With r2SCAN+rVV10, we obtain for NaAlTe₂ (I4̄2d, tetragonal) an average volume per atom of 33.0 Å^3/atom. Calculations on half-Heusler HfIrBi (F4̄3m, cubic) with r2SCAN+rVV10 yield a heat of formation of -0.70 eV/atom. With r2SCAN+U, we obtain for KNiO₂ (Pbca, orthorhombic) a maximum atomic magnetic moment μ_max of 1.81 Bohr magnetons, a magnetization of 0.00 T and an energy advantage of parallel spin alignment over the best alternative arrangement of -186.6 meV per magnetic atom. Calculations on Ta2Pb2CS2 (R-3m) with vdW-DF3-opt2 yield a net magnetic moment μ of 0.00 μB/atom. With r2SCAN+U, we obtain for ZnNiMn₂O₆ (R3, rhombohedral) a maximum atomic magnetic moment μ_max of 2.62 Bohr magnetons, a magnetization of 0.48 T and an energy advantage of parallel spin alignment over the best alternative arrangement of -36 meV per magnetic atom. With r2SCANh, we obtain for orthorhombic MgSiN2 (Pna21) a computed E_g^dir of 6.00 eV, a ρ of 3.17 g/cm3 and a decomposition energy (negative if stable) of -216 meV/atom. Measurements on it find a density of 3.12 g/cm³ (X-ray density, X-ray powder diffraction). Measurements on MgSiN2 (Pna21) find a smallest direct gap of 6.35 eV (film, optical transmittance). With HSE06, on the structure from r2SCAN+U, we obtain for Cr₄Ti₅GeO₁₈ (P1, triclinic) a clamped-ion dielectric permittivity ε(∞) of 5.26. Calculations on IrTa₃O₉ (P6₃, hexagonal) with r2SCANh yield a computed band gap of 2.76 eV.